Computed values

With v2-sregTM, we obtain for A15 trichromium silicide a density of states within about 0.2 eV of the Fermi level of 0.686 states/eV per atom.
With GGA-PBEsol, we obtain for tetragonal TaW (P4/nmm) (remark: without LO-TO splitting) a highest zone-center phonon of 204 cm-1.
Calculations on Sc2Se3 (C2/m) with GGA-PBEsol yield a volume of 23.4 Å³/atom.
Calculations on hexagonal germanium diselenide (GeSe₂) (P6₃mc) ((0001)-plane biaxial strain: -1.5%) with r²SCAN yield a density of states within about 0.2 eV of the Fermi level of 0.183 states/eV per atom.
With PET-OMat-S (machine-learned potential), we obtain for rhombohedral KSrSCl (R3m) a formation energy of -2.03 eV/atom.
When HfO2 (P21/c) is measured, the volume is 11.53 Å³/atom (diffraction). With BEEF-vdW, we obtain for ferroelectric orthorhombic hafnium oxide a volume of 11.3 Å³/atom.
Experiment gives C (diamond, Fd-3m) a smallest direct gap of 7.12 eV (onset of direct absorption, natural diamond, optical absorption). Calculations on lonsdaleite (carbon) (P6₃/mmc) with PBEsol+D3(BJ)+SOC yield a computed smallest direct gap of 4.910 eV.
Calculations on trigonal ZrSn₅O₃ (P31m) with vdW-DF2 yield a volume of 26.6 Å³/atom.
Calculations on GaAl5SbAs5 (P3m1) (-1.5% biaxial strain in the (0001) plane) with GFN1-xTB (tight binding) yield a volume of 22.1 Å³/atom.
With r²SCAN, we obtain for PdNiSi4 (R-3m) a density of 5.288 g/cm³, a mean distance to the nearest neighbour of 2.366 Å, a lattice constant a of 3.936 Å, a lattice constant c of 19.48 Å and a mean distance from the Pd site to its 8 nearest neighbours of 2.468 Å.
Calculations on Hf3Zr (Pm-3m) with LDA yield a formation energy of 0.06 eV/atom.
With r²SCAN, we obtain for monoclinic MgZn₃SeSTe₂ (Pm) a mean distance from the Zn site to its 4 nearest neighbours of 2.539 Å.